Computed values

We ran DFT-PBE on the (101) ordered Ba0.5Sr0.5Cl2 surface (space group P4/mmm) (4.1-Å-thick slab) and found that its calculated bandgap energy is 4.96 eV. When TiSi2O6 (space group C2) is calculated with hybrid DFT (HSE06), the calculated bandgap energy is 6.09 eV. We ran r2SCAN+rVV10 on rhombohedral boron nitride and found that its calculated bandgap energy is 4.62 eV. Experiment gives it an optical gap of 5.95 eV (3-layer polytype, 8 K, micro-photoluminescence). When a sheet of PdSeO3 (space group P21/m) (1 layer) is calculated with HSE06@PBE, the calculated bandgap energy is 2.58 eV. In experiments on PdSeO3 (P21/m), the optical gap is 2.71 eV (nanostructure, 2 layers, UV-vis absorption). We ran HSE06@PBE on the (100) GaNO4 surface (space group I-4) (4.5-Å-thick slab) and found that its calculated bandgap energy is 5.25 eV. When the (100) Hf2CN surface (space group C2/m) (4.9-Å-thick slab) is calculated with DFT-PBE, the calculated bandgap energy is 0.00 eV. When Ta2O5 (tantalum pentoxide) (space group Cmmm) is calculated with HSE06@PBE, the calculated bandgap energy is 3.98 eV. In experiments on Ta2O5 (phase not stated), the band gap is 4.0 eV. We ran HSE06@PBE on MoWS2Te2 (space group Cm) and found that its calculated bandgap energy is 1.00 eV. We ran HSE06@PBE on the (11-20) surface of GaAlN2 (space group P3m1) (4.8 Å film) and found that its calculated bandgap energy is 2.72 eV. We ran vdW-DF on HfSi3O8 (space group C2) and found that its calculated bandgap energy is 5.48 eV. When wurtzite AlP (space group P63mc) is calculated with DFT (r2SCAN), the calculated bandgap energy is 2.30 eV. As measured, AlP (F-43m) has a band gap of 2.52 eV (0 K, indirect). We ran HSE06@PBE on a free-standing 2D crystal of GeSb2Te4 (GST124) and found that its calculated bandgap energy is 1.10 eV. We ran DFT (r2SCAN) on ZnCd2STe2 (space group P3m1) and found that its calculated bandgap energy is 0.74 eV. When rhombohedral perovskite lanthanum aluminate is calculated with hybrid DFT (HSE06), the calculated bandgap energy is 5.54 eV. In experiments on LaAlO3 (R-3c), the band gap is 5.6 eV (single crystal, optical measurement). We ran PBE+rVV10L on a free-standing 2D crystal of ReMoS2Te2 (space group Cm) (2 layers thick) and found that its calculated bandgap energy is 0.00 eV. When the (11-20) Nb2CSb MAX phase surface (6.6-Å-thick slab) is calculated with r2SCAN+SOC, the calculated bandgap energy is 0.00 eV. When the (001) MoW2Si6 surface (space group C222) (13.1-Å-thick slab) is calculated with DFT-PBE, the calculated bandgap energy is 0.00 eV. We ran DFT-PBEsol on the (11-20) GaAgSeTe surface (space group P3m1) (7.7-Å-thick slab) and found that its calculated bandgap energy is 1.04 eV. We ran HSE06@PBE on the (001) surface plane of HfOS (hafnium oxysulfide) (space group P213) (11.3-Å-thick slab) and found that its calculated bandgap energy is 3.31 eV. When the (100) surface of HfZrO4 (space group P21) (15.3 Å film) is calculated with HSE06@PBE, the calculated bandgap energy is 5.37 eV. We ran r2SCAN+D4 on a free-standing 2D crystal of CdCl2-type magnesium chloride (3 layers thick) and found that its calculated bandgap energy is 6.67 eV. Measurements on bulk MgCl2 (R-3m) find a band gap of 7.5 eV (estimated from Cl K X-ray emission and absorption spectra). We ran hybrid DFT (HSE06) on the (010) orthorhombic zinc silicon nitride surface (9.5-Å-thick slab) and found that its calculated bandgap energy is 3.79 eV. We ran HSE06+D3(BJ) on Al2In2P3As (space group Cm) and found that its calculated bandgap energy is 1.48 eV. When the (001) surface of YO (space group Fm-3m) (9.6 Å film) is calculated with DFT-PBE, the calculated bandgap energy is 0.00 eV.